BaSWO6 (space group P3) by PBEsol → volume per atom 15.4 Å³/atom
KLaO2 (space group P63/mmc) by LDA → volume per atom 17.6 Å³/atom [lab value: KLaO2 (R-3m): volume = 18.49 Å³/atom (diffraction)]
nickel metasilicate (NiSiO₃) (space group R-3), uniaxial strain ε = -1.5% along [0001] by TASK → net spin moment 0.40 μB per atom
Ga₅As₃Sb₂ (space group R3m) by PBEsol → softest optical mode frequency at q = 0 (negative if unstable) 34.87 cm⁻¹, directionally averaged lattice thermal conductivity κL at 300 K 17.63 W/(m·K), lattice thermal conductivity perpendicular to the c axis at 300 K 19.21 W/(m·K), directionally averaged lattice thermal conductivity at 300 K without isotope scattering 17.97 W/(m·K)
Sr₃Ca₅As₄ (space group C2) by SOGGA (remark: without LO-TO splitting) → maximum zone-center phonon frequency (no LO-TO splitting) 220 cm⁻¹
LaZnSi (space group P4/nmm), lattice parameters set to LaZnAl values by r2SCAN → average nearest-neighbor distance ⟨dNN⟩ 2.798 Å, average Si-site bond length (4 nearest neighbors) 2.625 Å
1T-titanium ditelluride (space group P-3m1), uniaxial strain ε = +1.5% along [1-100] by r2SCAN+D3(BJ) → mean transverse strain ε_trans -0.371 %
AgCu₂Al₂ (space group Cm) by mBEEF → N(E) within ~0.2 eV of EF 0.174 states/eV per atom